Hg2 Pb1 S5 Sn2 in I4/mmm was studied in DFT (PBEsol), where its volume equals 23.6 Å³/atom.
Ga1 N10 Sc8 Y1 in P2/m was studied in DFT (PBEsol), where its volume equals 11.4 Å³/atom.
Ca4 Ge3 Sn1 Sr4 in Pm was studied in vdW-DF-C09, where its volume equals 30.7 Å³/atom.
Within PET-MAD-S 1.6 (machine-learned potential), Ge4SnSiN8 in I-4 is found to have a volume of 11.6 Å³/atom.
Within WC, Mg1 O4 Sn2 Zn1 in Cmmm is found to have a volume of 13.7 Å³/atom.
Within DFT (PBEsol), Ba2 O12 Pb1 Sn1 Zr4 in Amm2 is found to have a volume of 14.4 Å³/atom.
Experiment gives ThN (Fm-3m) a volume of 17.01 Å³/atom (diffraction). rock-salt ThN in Fm-3m was studied in r²SCAN+SOC, where its volume equals 17.2 Å³/atom.
Ag6 K3 Nb2 P1 S12 in I222 was studied in MACE-MPA-0 (machine-learned potential), where its volume equals 25.1 Å³/atom.
Within DFT (PBEsol), Hf1 N2 Zr1 in P-6m2 is found to have a volume of 11.6 Å³/atom.
Within PBEsol+D3, CuAu-type InGaP<sub>2</sub> is found to have a volume of 22.5 Å³/atom.
Si4 Ti1 V1 in F222 was studied in r2SCAN meta-GGA, where its volume equals 13.2 Å³/atom.
Ba3 N1 P1 in Pm-3m was studied in r2SCAN meta-GGA, where its volume equals 31.1 Å³/atom.
Cd1 Sn1 Te2 in R-3m was studied in PET-OMAD-S (machine-learned potential), where its volume equals 28.8 Å³/atom.
Within PET-OMat-S (machine-learned potential), Hg2ZnCdTe4 in I-42m is found to have a volume of 34.8 Å³/atom.
Experimentally, PdSe2 (Pbca) has a volume of 21.20 Å³/atom (diffraction). Within DFT (PBEsol), pyrite-type palladium diselenide is found to have a volume of 19.4 Å³/atom.
Ge2 Sb2 Se2 Te3 in Cm was studied in DFT (PBE), where its volume equals 30.8 Å³/atom.